Na4H3F [Pm-3m], +1% uniaxial strain along [110]; DFT-PBEsol; average volume per atom 13.4 Å³ per atom
Al2Cu4Pt [R3m]; PET-OMAD-S (machine-learned potential); average volume per atom 13.1 Å³ per atom
WN2 [P63/mmc]; DFT (r2SCAN); average volume per atom 9.5 Å³ per atom; vs experiment: WN2 (R-3m): volume 13.18 Å³/atom (diffraction)
AsLiSe2 [R-3m]; DFT-PBEsol; average volume per atom 19.9 Å³ per atom; vs experiment: AsLiSe2 (Cc): volume 21.74 Å³/atom (100 K, diffraction)
AlGaN2 [P3m1], P3m1 order with 12% unlike pairs; PET-OMAD-S (machine-learned potential); average volume per atom 10.9 Å³ per atom
LaAgSb2 [P4/nmm], +1.2% biaxial strain in the (100) plane; DFT (r2SCAN); average volume per atom 27.2 Å³ per atom
N5Ta8 [P4/mmm]; DFT-PBEsol; average volume per atom 12.4 Å³ per atom
In3LuO6 [R3]; SevenNet-0+D3(BJ) (machine-learned potential); average volume per atom 13.2 Å³ per atom